Computed values

* gas-phase ligand exchange TiCpCl3 + AlH3 → TiHCl3 + AlH2Cp: transition-state theory with Eckart tunneling on r2SCAN-D4//ωB97X-D3(BJ) (remark: not checked against measurements; in ωB97M-V at 300 °C it's limited by the products' separation, so only an upper bound; one step's saddle wasn't found in DFT) log10 of the rate constant in cm³ molecule⁻¹ s⁻¹ (100 °C, high-pressure limit) -23.1, log10 of the rate constant in cm³ molecule⁻¹ s⁻¹ (200 °C, high-pressure limit) -19.9, log10 of the rate constant in cm³ molecule⁻¹ s⁻¹ (300 °C, high-pressure limit) -17.8, log10 of the rate constant in cm³ molecule⁻¹ s⁻¹ (400 °C, high-pressure limit) -16.7
* cleavage of the Si–N bond of the silicon nitride cluster model Si(NH2)2(OH)-NHSiH3 by H3PO4 in aqueous solution, 6 additional explicit water molecules, 1 M etchant, associative mechanism: ωB97M-V/SMD//B3LYP-D4 (remark: this method missed its lab check; probably overstates the barrier, as another protonated group would leave first; another path, with a much lower barrier, may be taken instead; ωB97M-V's Si-N barriers are far below those from measured etch rates) gas-phase electronic part of the Gibbs energy barrier at 25 °C -18.7 kJ/mol, continuum solvation part of the Gibbs energy barrier at 25 °C 68.7 kJ/mol, zero-point part of the Gibbs energy barrier at 25 °C -6.8 kJ/mol, thermal enthalpy part of the Gibbs energy barrier at 25 °C 1.6 kJ/mol, entropic (-TΔS) part of the Gibbs energy barrier at 25 °C -4.2 kJ/mol
* SiO2 (amorphous, surface OH: 4.1 nm⁻²), band of the antisymmetric C-H stretch of CH3 bonded to N (the higher in wavenumber of 2 such; one mode per cell) at the reacting site after the step O-H* + (O)2Hf(NEtMe)2* → (O)3Hf(NEtMe)* + HNEtMe (earlier: Hf(NEtMe)4 binds at O-H and loses NEtMe as HNEtMe, then the grafted group loses NEtMe as HNEtMe to another O-H), supercell cross-section 1.5 nm²: r2SCAN+rVV10 (remark: one small patch, and a learned potential made the glass; the product may have lower forms) mean length of the stretching bonds 1.092 Å, Cartesian force constant between the bond's two atoms (along the bond) 29.9 eV/Å²
* bilayer of MoSiGeN4 (N-Si-N-Mo-N-Ge-N from the bottom) on MoSiGeN4 (N-Ge-N-Mo-N-Si-N from the bottom) sliding from AbBcBbA BcCaCcB to AbBcBbA CaAbAaC stacking, anion positions in capital letters, lowest atomic plane first: rev-vdW-DF2 (remark: not checked against measurements) lattice constant (fixed at the lone layer's) 2.955 Å, change in the electrostatic potential step (vacuum above minus below) -329.2 mV, switchable 2D polarization (half the magnitude of the change in the vertical dipole per area) 1.457 pC/m, peak interlayer shear stress 511 MPa, 2D elastic constant C11 of one layer 487.8 N/m, 2D elastic constant C12 of one layer 145.2 N/m
* TiSi2 [Cmcm], C49 structure, axes a < c < b: RPBE lattice constant a 3.567 Å, lattice constant b 13.657 Å, lattice constant c 3.597 Å [observed: TiSi2 (Cmcm): a = 3.55, b = 13.49, c = 3.55 Å (film, X-ray diffraction, on the paper's own axes)]
* aqueous-phase Si–Sb bond cleavage of SiH2(OH)–SbH2 by the NH2O⁻ anion (cluster model of Si doped with Sb), 3 additional explicit water molecules, 1 M etchant, associative mechanism: r2SCAN-D4/SMD//B3LYP-D4 (remark: this method missed its lab check) Gibbs energy of the product complex relative to the separated reactants (25 °C) -75.8 kJ/mol
* wet-etch acid hydrolysis of the Si-C bond of Si(OH)3-C6H5 by H3O⁺ in water (cluster model of a low-κ film as made or after plasma), explicit solvation by 3 extra waters, 1 molar etchant, direct channel, not via an adduct: ωB97M-V/SMD//B3LYP-D4 (remark: this method missed its lab check; probably too high, as the hydronium must stay beside the bond) Gibbs energy of the reactant complex relative to the separated reactants (25 °C) 22.7 kJ/mol, Gibbs energy of the first transition state relative to the separated reactants (H transfer, 25 °C) 129.8 kJ/mol, Gibbs energy of the intermediate relative to the separated reactants (with the bond whole, 25 °C) 84.9 kJ/mol, Gibbs energy of the second transition state relative to the separated reactants (Si-O forms and Si-C breaks, 25 °C) 100.8 kJ/mol, Gibbs energy of the product complex relative to the separated reactants (25 °C) -60.9 kJ/mol
* β-gallium sesquioxide, magnesium replacing gallium next to iron replacing gallium (MgGa–FeGa), global-minimum configuration found for each charge state: hybrid DFT (HSE06) (remark: the supercell may bias an open shell's anisotropy; not checked against measurements) change in formation energy at a hydrostatic volume change of -1.5% (charge -1, Fermi level at the valence band top) 84 meV, change in formation energy at a hydrostatic volume change of +1.5% (charge -1, Fermi level at the valence band top) -86 meV, change in formation energy at -2% biaxial strain in the (001) plane (charge -1, Fermi level at the valence band top) 146 meV, change in formation energy at +2% biaxial strain in the (001) plane (charge -1, Fermi level at the valence band top) -273 meV, change in formation energy at -1% strain under uniaxial stress along [100] (charge -1, Fermi level at the valence band top) 24 meV, change in formation energy at +1% strain under uniaxial stress along [100] (charge -1, Fermi level at the valence band top) -26 meV
* the gas-phase insertion Al(CH3)2Cl + GeH2 → Al(GeH2CH3)(CH3)Cl: PBE0-D3(BJ)//ωB97X-D3(BJ) reaction enthalpy at 298 K -177.1 kJ/mol
* HBr* on m-ZrO2(001) fluorinated with 7.5 bridging F per nm², molecular adsorbate, areal density 0.93 nm⁻²: ωB97M-V//r2SCAN+rVV10 (remark: not checked against measurements; at best metastable, as a reacted form is lower in r2SCAN+rVV10) adsorption energy (negative if bound) -0.58 eV
* Sc-doped monoclinic ZrO2 (P21/c) with Sc on 12.5% of cation sites and charge-compensating vacancies on 3.12% of O sites, epitaxially strained to the (001) plane of the polar phase at -2% biaxial strain, in its own lowest-energy orientation, single Zr28Sc4O62 SQS: DFT (r2SCAN) (remark: not checked against measurements) mean static permittivity (at fixed strain) 18.3, static permittivity normal to the film (at fixed strain, with its long axis along the film's normal and its twofold axis in the film's plane) 16.3, mean optical permittivity 4.76, lowest principal static permittivity (at fixed strain) 15.9, middle principal static permittivity (at fixed strain) 19.4, highest principal static permittivity (at fixed strain) 19.7
* cubic hafnium(III) nitride (HfN) [Fm-3m], tin replacing nitrogen (SnN), chemical-potential range limited by precipitation of the pure elements or by vacancies forming spontaneously, without other compounds as competing phases: PBEsol on r2SCAN geometries (remark: not checked against measurements) solution energy (Hf-rich, Sn from bulk Sn) 7.42 eV, solution energy (N-rich, Sn from bulk Sn) 9.32 eV